Within r2SCAN, Sn$_{2}$Pb$_{3}$Si$_{3}$ (Cmm2) ((001) biaxial strain, ε = +0.5%) is found to have a lowest optical phonon at the zone centre (negative if imaginary) of 17.39 cm⁻¹. B$_{2}$Al$_{4}$P$_{5}$As (P3m1) (under biaxial strain of +1.5% in the (0001) plane, other dimensions fixed) was studied in r2SCAN (remark: without LO-TO splitting), where its highest zone-center phonon frequency equals 705 cm⁻¹. Ti$_{2}$CN$_{4}$ (P$\bar{3}$m1) was studied in optB88-vdW, where its formation energy equals -1.21 eV per atom. Within PET-OMAD-S (machine-learned potential), InAl$_{2}$GaAs$_{2}$Sb$_{2}$ (Pm) ((010) biaxial strain, ε = +1.5%) is found to have a lowest optical phonon at the zone centre (negative if imaginary) of 38.97 cm⁻¹. Within PET-OMAD-S (machine-learned potential), W$_{2}$TaMo$_{3}$ (Cmm2) is found to have a shear modulus (Hill average) of 94.39 GPa, a Young's modulus (Hill average) of 252.3 GPa, a Poisson's ratio (Hill average) of 0.337, a longitudinal speed of sound in a polycrystal of 5.112 km/s, a transverse speed of sound in a polycrystal of 2.538 km/s and an elastic Debye temperature of 338.0 K. CdZn3Se2STe (Cm) was studied in TPSSh, where its calculated band gap equals 1.60 eV. Ti2ZrMo2 (R-3m) was studied in EAM (force field) (remark: without LO-TO splitting), where its highest zone-center phonon frequency equals 278 cm⁻¹. Within evGW0@r²SCAN, AgGaI$_{4}$ (I$\bar{4}$) is found to have a calculated band gap of 4.52 eV. Ga$_{2}$AsSb (P3m1) ([11$\bar{2}$0] axis strained uniaxially by +2.4%) was studied in PBEsol (remark: without LO-TO splitting), where its highest zone-center phonon frequency equals 250 cm⁻¹. Within SevenNet-0 (machine-learned potential), D022 MoNi$_{3}$ is found to have a bulk modulus of 224 GPa. Within vdW-DF-cx, LaTaO$_{4}$ (lanthanum tantalate) (I4$_{1}$/amd) (remark: without LO-TO splitting) is found to have a highest zone-center phonon frequency of 892 cm⁻¹. Experimentally, LaTaO4 (P21/c) has a highest zone-centre phonon of 832 cm⁻¹ (polycrystal, 97.5% dense, infrared reflectivity fit). Within r2SCAN, CsKAg2Te2 (P-3m1) (remark: doubtful) is found to have a mean electronic relative permittivity of 6.463 and a long-wavelength refractive index (mean over directions) of 2.542. BeSe (beryllium selenide) (P4$_{2}$/mnm) was studied in WC, where its highest zone-centre vibration of the computed cell equals 564.8 cm⁻¹. Within PET-OMAD-S (machine-learned potential), Ti4Ir3PtGe4 (P-43m) is found to have a shear modulus (Hill average) of 30.56 GPa, a Young's modulus (Hill average) of 86.10 GPa, a highest zone-centre vibration of the computed cell of 269.5 cm⁻¹, an energy of mixing from TiPtGe and TiIrGe in the F-43m structure of -7.757 meV/atom, a Poisson's ratio (Hill average) of 0.408 and a longitudinal speed of sound in a polycrystal of 4.418 km/s. Within optB86b-vdW, As1 Ba4 Br5 (Immm) (remark: doubtful: it includes the strain energy of another functional's geometry) is found to have a formation energy of -2.21 eV per atom. Within r2SCAN, RaSrF2 (R-3m) is found to have a density of 4.825 g/cm³, a mean distance to the nearest neighbour of 2.517 Å, a lattice constant a of 4.580 Å, a lattice constant c of 19.98 Å and a mean distance from the Ra site to its 6 nearest neighbours of 2.795 Å. Within AK13, K$_{2}$NaLiTe$_{2}$ (P$\bar{4}$m2) is found to have a hole mass (harmonic mean over directions) of 1.578 m_e. half-Heusler HfPdSn (F$\bar{4}$3m) ((111) biaxial strain, ε = +1.2%) was studied in r2SCAN, where its energy relative to the unstrained cell equals 4.740 meV/atom and its mean in-plane stress, positive in tension equals 2.998 GPa. Within LDA (VWN), Rb4HCl2Br (P2/m) (-1% uniaxial strain along [100]) is found to have a calculated band gap of 3.11 eV. BaLaNi$_{2}$P$_{2}$ (P$\bar{3}$m1) was studied in AM05, where its volume equals 19.9 Å³ per atom. HfTiS$_{4}$ (P$\bar{3}$m1) was studied in HSE06+D3(BJ), where its calculated smallest direct gap equals 1.317 eV. PbCdSnTe3 (P3m1) was studied in HSE06 (remark: doubtful), where its calculated band gap equals 0.24 eV. Within PBEsol, Mn2FeSi (Pmmm) (remark: doubtful) is found to have a net magnetic moment of 0.51 μB per atom. Within r2SCAN, Nb$_{5}$Ni (Cmmm) (pressure: 15 GPa) (remark: without LO-TO splitting) is found to have a highest zone-center phonon frequency of 281 cm⁻¹.